Task: estimate the MACE-MPA-0 (machine-learned potential) result for K2CoNiF6 in P4/mmm (+1% biaxial strain in the (001) plane, other dimensions held).
Answer: E(ε) − E(0) 1.222 meV per atom and direction-averaged in-plane stress σip (positive for tension) 1.372 GPa

Task: estimate the r²SCAN result for monoclinic SrZrV2O8 in C2/m.
Answer: net magnetization 0.00 μB per atom

Q: What does EAM (force field) give for orthorhombic Mo2PtAg in Pmm2 (ε_[001] = -2%, uniaxial)?
A: The atomic volume is 16.6 A^3/atom.

Q: What does GGA-PBE give for vacancy-ordered double perovskite Cs2PbCl6 in Fm-3m (at 3 GPa) (remark: without LO-TO splitting)?
A: The highest phonon wavenumber at q = 0 (without LO–TO splitting) is 270 cm^-1.

Task: estimate the GFN1-xTB (tight binding) result for hexagonal WSSe in P-6m2 (ordered P-6m2 structure with 35% unlike-atom pairs).
Answer: relative energy E_rel (reference: P63mc ordering) 1.162 meV per atom

Q: What does PET-OMat-S (machine-learned potential) give for monoclinic YSc4N5 in C2/m (+1% isotropic strain within the (001) plane)?
A: The E(ε) − E(0) is 2.932 meV per atom and the direction-averaged in-plane stress σip (positive for tension) is 3.817 GPa.

Task: estimate the PET-OMat-S (machine-learned potential) result for CaF2-type NiSi2 (+3.6% [001]/[110] shear strain) (remark: without LO-TO splitting).
Answer: highest phonon wavenumber at q = 0 (without LO–TO splitting) 311 cm^-1

Q: What does PBE+D3(BJ) give for tetragonal MnI2 in P4/mmm (remark: not the ground state)?
A: The formation enthalpy is -0.29 eV/atom.
Experiment gives MnI2 (P-3m1) a formation enthalpy of -59.3 kcal/mol, or -0.857 eV/atom (298 K).

Task: estimate the GGA-PBEsol result for GeSi3 in R-3m.
Answer: atomic volume 22.4 A^3/atom

Q: What does PBE+D3 give for trigonal Mg2SiO4 in P-3m1?
A: The atomic volume is 10.7 A^3/atom.
Experiment gives Mg2SiO4 (Pnma) a volume of 10.37 Å³/atom (295 K, diffraction).

Task: estimate the r²SCAN+rVV10 result for a two-dimensional crystal of GeSe (+1.5% equibiaxial in-plane strain).
Answer: E_vac − E_CBM 3.37 eV

Task: estimate the SCAN result for rhombohedral Zr5Al2C3 in R-3m.
Answer: density of electronic states g(E) within roughly 0.2 eV on either side of the Fermi level 0.258 states/eV per atom